Computed values

compound; space group; experimental value; method; result
orthorhombic YbPdZn; Pnma; -; r²SCAN; net magnetic moment μ 0.0 μ_B/atom
tetragonal Ba2Ca2As2O; I4/mmm; -; HSE; calculated minimum vertical gap between the valence and conduction bands 1.09 eV
tetragonal LaMgSi2; I41/amd; -; r²SCAN; "volumetric mass density 4.21 g cm⁻³; decomposition energy ΔEd (compound minus competing phases) -32 meV per atom; cohesive energy per atom 4.37 eV per atom; DOS(EF) 0.22 per eV per atom"
UTiB4; P6/mmm; -; r²SCAN; cell volume per atom 10 Å³ per atom
monoclinic Mn3AuO6; P2/m; -; r2SCAN+U; cell volume per atom 12 Å³ per atom
orthorhombic BN (boron nitride); Amm2; BN (F-43m): volume 5.91 Å³/atom (diffraction); r²SCAN; cell volume per atom 13 Å³ per atom
tetragonal LuBi2O4F; I-4m2; -; HSE; cell volume per atom 16 Å³ per atom
orthorhombic Li4Mn2As3; C222; -; r²SCAN; cell volume per atom 18 Å³ per atom